Computed values

Task: estimate the PET-OMat-S (machine-learned potential) result for rock-salt GeSe.
Answer: cell volume per atom 23 Å3/atom
Experimentally, GeSe (Pnma) has a volume of 22.91 Å³/atom (diffraction).

Task: estimate the Stillinger-Weber (force field) result for Zn5S2SeTe2 in R3m.
Answer: cell volume per atom 24 Å3/atom

Q: What does rSCAN give for Cu (under 5 GPa)?
A: The cell volume per atom is 11 Å3/atom.
In the lab, Cu (Fm-3m) at ambient pressure shows a volume of 11.50 Å³/atom (diffraction).

Task: estimate the r²SCAN result for orthorhombic perovskite RbNbO3.
Answer: cell volume per atom 14 Å3/atom
Experiment gives it a volume of 13.63 Å³/atom (300 K, diffraction).

Task: estimate the DFT-LDA result for Tl2Ge2Cl3Br3 in P-4m2, tetragonal.
Answer: cell volume per atom 28 Å3/atom

Task: estimate the GGA-PBE result for TaW in Pm-3m.
Answer: cell volume per atom 17 Å3/atom

Task: estimate the r²SCAN result for wurtzite InAs.
Answer: cell volume per atom 28 Å3/atom
In experiments on InAs (F-43m), the volume is 27.79 Å³/atom (diffraction).

Task: estimate the GGA-PBEsol result for HfZr3N4 in C2/m, monoclinic (+2.4% strain applied along the [100] axis).
Answer: cell volume per atom 12 Å3/atom

Task: estimate the GGA-PBEsol result for Ni4GeSi3 in R3.
Answer: cell volume per atom 12 Å3/atom

Task: estimate the CHGNet 0.3.0 (machine-learned potential) result for Zn4InScO7 in P63/mmc, hexagonal (+1% equibiaxial strain in (0001)).
Answer: cell volume per atom 13 Å3/atom

Task: estimate the DFT-LDA result for WMoS4 in P-6m2, hexagonal (+1.5% equibiaxial strain in (0001)).
Answer: cell volume per atom 17 Å3/atom

Task: estimate the r²SCAN result for Ni2Cu3 in C2/m, monoclinic (-1% strain applied along the [100] axis).
Answer: cell volume per atom 11 Å3/atom

Q: What does PET-MAD-S 1.6 (machine-learned potential) give for H2YGaO4 in Pm, monoclinic?
A: The cell volume per atom is 10 Å3/atom.

Task: estimate the PET-OMat-S (machine-learned potential) result for RbOs2O6 β-pyrochlore.
Answer: cell volume per atom 15 Å3/atom
Measurements on it find a volume of 14.37 Å³/atom (300 K, diffraction).

Task: estimate the GGA-PBEsol result for LiNiOS in R3m, rhombohedral (under 8 GPa).
Answer: cell volume per atom 10 Å3/atom

Task: estimate the PET-OMat-S (machine-learned potential) result for La2RuGaO6 in P4/mmm (at 3 GPa).
Answer: cell volume per atom 12 Å3/atom